Hf₂Si₂PI (P4mm)
functional: SevenNet-0 (machine-learned potential)
remark: doubtful: it relaxed to a cell whose proportions differ from the given one's by over 8%
ΔEf: -0.71 eV per atom

CaGa₂ (R3̄m)
functional: PBE+D3(BJ)
calculated electronic band gap: 0.00 eV

TiO₂ (Pa3̄), using the SnO₂ cell parameters
functional: DFT (PBEsol)
average nearest-neighbor distance: 2.089 Å
average distance from the Ti site to its 6 nearest neighbors: 2.089 Å

WMoS₃Te (P3m1), +3% equibiaxial strain in (0001)
functional: PBE+D3(BJ)
lattice parameter along the a axis: 3.329 Å
unit cell dimension c: 12.29 Å
density: 7.087 g/cc
average nearest-neighbor distance: 2.482 Å
min. S–1NN distance: 2.425 Å
first-shell S bond distance (max.): 2.444 Å

RuGa₂ (Fddd)
functional: MACE-MPA-0 (machine-learned potential)
B0: 162 GPa

ordered W₀.₅Mo₀.₅Co₃ (P6̄m2), at a pressure of 10 GPa
functional: DFT (PBE)
ΔV/V0: -3.375 %

CsCl-type TlI (Pm-3m)
functional: rSCAN
remark: doubtful: it includes the strain energy of another functional's geometry
ΔE relative to Cmcm: 22.06 meV atom⁻¹

CaCl₂ (P4₂/mnm), at a pressure of 1.5 GPa
functional: DFT (r2SCAN)
average volume per atom: 27.5 A^3/atom
measured: CaCl2 (Pnnm) at ambient pressure: volume 28.09 Å³/atom (diffraction)

In2O3 (Pbcn), -1.5% biaxial strain in the (100) plane
functional: PET-MAD-S 1.6 (machine-learned potential)
E_strain: 4.846 meV atom⁻¹
mean biaxial stress (tension positive): -4.203 GPa

WMnCo₂P₂ (Pmn2₁), +1% equibiaxial strain in (100)
functional: MACE-MPA-0 (machine-learned potential)
average volume per atom: 11.7 A^3/atom

NaNbO₃ (R3m)
functional: DFT (r2SCAN)
remark: doubtful
average nearest-neighbor distance: 2.009 Å
min. O–1NN distance: 1.884 Å
first-shell O bond distance (max.): 2.095 Å

YScGaN3 (P3m1)
functional: DFT (PBEsol)
ΔEf: -1.30 eV per atom